We ran vdW-DF-cx on Ta substituting for Sn in SnSSe (P-3m1) (12.5% Ta) (remark: doubtful) and found that its net spin magnetic moment per cell is 0.002 μB and its maximum local spin moment is 0.002 μB.
We ran PBE on cubic Y2MgSe4 (No. 227) and found that its theoretical widest gap in the density of states around EF is 1.317 eV and its theoretical E_LUMO − E_HOMO is 1.317 eV.
We ran HSE06@PBE on the (010) surface of Be3ZnSTeSe2 (Cm) (7.6 Å film) and found that its VBM depth below vacuum is 6.56 eV.
We ran PBE on the (10-10) surface plane of trigonal niobium hemicarbide (Nb2C) (No. 164) (10.9 Å thin film) and found that its D(E) averaged from about 0.2 eV below to about 0.2 eV above EF is 0.696 states/eV per atom.
When cubic NiVSi (No. 216) is calculated with PBE, the second-order elastic constant C12 is 129.9 GPa, the second-order elastic constant C44 is 86.01 GPa, the maximum local spin moment is 0.807 μB, the νH is 0.311, the longitudinal sound speed in the polycrystalline material is 6.895 km/s and the transverse acoustic velocity vT in polycrystalline form is 3.613 km/s.
When hexagonal Ag3Ca3As2P (No. 189) is calculated with LDA (remark: doubtful), the polycrystalline shear modulus in the Voigt-Reuss-Hill approximation is 47.50 GPa, the E_VRH is 119.0 GPa, the second-order elastic constant C11 is 141.9 GPa, the second-order elastic constant C12 is 49.61 GPa, the second-order elastic constant C13 is 49.53 GPa and the second-order elastic constant C33 is 139.6 GPa.
When tetragonal NiFe4 (No. 139) is calculated with PET-OMat-S (machine-learned potential), the second-order elastic constant C44 is 96.69 GPa.
When a two-dimensional structure of CdCl2-type cadmium dibromide (No. 166) (layer count 2) is calculated with r²SCAN+D3(BJ), the theoretical energy gap is 3.75 eV. Experiment gives bulk CdBr2 (R-3m) a band gap of 4.47 eV.
We ran r2SCAN on a neutral As antisite on the P site in monoclinic Al4SbPAs2 (No. 6) (periodic cell with 32 atoms) and found that its average displacement of first-nearest-neighbor atoms away from the defect site is 0.063 Å and its greatest distance moved by any host atom is 0.065 Å.
We ran PBE on CsCl-type GaCo and found that its volume per atom is 12.0 A^3/atom. As measured, it has a volume of 11.98 Å³/atom (diffraction).
We ran PBEsol on tetragonal NbTaSe8(100) (No. 89) (5.9 Å thin film) and found that its ⟨dNN⟩ is 2.438 Å, its separation of the film's two opposite outermost atomic planes is 4.088 Å and its min. internuclear distance is 2.391 Å.
When Cs2AgTiF6 (Fm-3m) is calculated with RPBE, the net magnetic moment μ is 0.10 μB per atom.
We ran PBE+D3(BJ) on a Bi-for-Se substitution in beta-indium(II) selenide (1/16 substitution) and found that its substitution energy E_sub is 2.03 eV.
We ran r2SCAN on triclinic Ge2SiCN4O2 (No. 1) (remark: doubtful: it includes the strain energy of another functional's geometry) and found that its ΔH_mix relative to GeSiN2O (Cc) and GeCN2O (Cc) is 27.95 meV per atom.
When the (11-20) surface of GaAlAs2 (P3m1) (4.0 Å film) is calculated with r2SCAN, the surface formation energy is 0.60 J m⁻².
When a thin (110)-oriented layer of gold (Au) (t ≈ 9 Å, outermost Au atoms replaced with Ni) is calculated with PBE, the theoretical energy gap is 0.00 eV.
When the (11-20) surface of ZnSiN2 (R3m) (7.6 Å film) is calculated with PBEsol, the electron affinity is 4.34 eV.
When orthorhombic SnOsS(100) (No. 31) (6.1 Å thin film) is calculated with PBE0@PBE (remark: doubtful: the step to a band edge, which was taken from another method's bands, may not hold here), the VBM depth below vacuum is 5.10 eV.
We ran PBE on a (11-20) film of LiSn2As2 (about 8 Å thick, with Al for the outermost Sn) (remark: doubtful) and found that its workfunction is 4.43 eV.
We ran PBE on MoN (I4/mmm) and found that its volume per atom is 12.1 A^3/atom. Experimentally, MoN (P63mc) has a volume of 10.01 Å³/atom (diffraction).
When the (001) surface of rock-salt YSe (Fm-3m) (14.2 Å film) is calculated with optB86b-vdW, the D(E) averaged from about 0.2 eV below to about 0.2 eV above EF is 0.447 states/eV per atom.
When tetragonal NiCoSi4(101) (No. 123) (9.2 Å thin film) is calculated with WC (remark: doubtful: it includes the strain energy of another functional's geometry), the surface formation energy is 1.54 J m⁻².
We ran LDA on the (0001) surface of β-Si3N4 (P63/m) (5.9 Å film) and found that its electron affinity is 4.14 eV. Measurements on Si3N4 (amorphous) find an electron affinity of 2.1 eV.
We ran r²SCAN+rVV10 on the (101) surface of Bi2O2Se (I4/mmm) (7.4 Å film) (remark: doubtful: it includes the strain energy of another functional's geometry) and found that its surface formation energy is 0.62 J m⁻².